Calculated properties

Calculations on ordered Si2.5Ge0.5N4 in Pm, monoclinic (ε_biax = +1.5% in the (001) plane) with DFT-PBE yield a calculated lowest direct bandgap of 3.932 eV.

Calculations on Hg3S2Te in C2 (+1.2% biaxial strain in the (100) plane) with hybrid DFT (HSE06) yield a calculated lowest direct bandgap of 1.224 eV.

With HSE06@PBE, we obtain for ordered CsNbI1.5Br1.5 in Amm2, orthorhombic (ε_biax = -0.5% in the (001) plane) a calculated lowest direct bandgap of 1.647 eV.

With vdW-DF-cx, we obtain for orthorhombic BaTiO3 (ε_biax = +3.6% in the (001) plane) a calculated lowest direct bandgap of 2.359 eV. Experiment gives unstrained BaTiO3 (tetragonal, P4mm) a smallest direct gap of 3.13 eV (single crystal, 298 K, from k^2 extrapolation, optical absorption edge).

Calculations on LiInW2O8 in P2, monoclinic with hybrid DFT (HSE06) yield a calculated lowest direct bandgap of 4.600 eV.

Calculations on monoclinic HfO2 in P21/c, monoclinic (pressurized to 12 GPa) with DFT-PBE yield a calculated lowest direct bandgap of 4.577 eV. Measurements on HfO2 (monoclinic, P21/c) at ambient pressure find a smallest direct gap of 5.61 eV (powder, 300 K, diffuse reflectance).

With DFT-PBEsol, we obtain for ZnSiN2 in P3m1, trigonal (-1% [0001] uniaxial strain) a calculated lowest direct bandgap of 0.736 eV.

With HSE06@PBE, we obtain for rhombohedral YOF in R-3m, rhombohedral a calculated lowest direct bandgap of 6.854 eV. Measurements on it find a band gap of 7.2 eV (powder).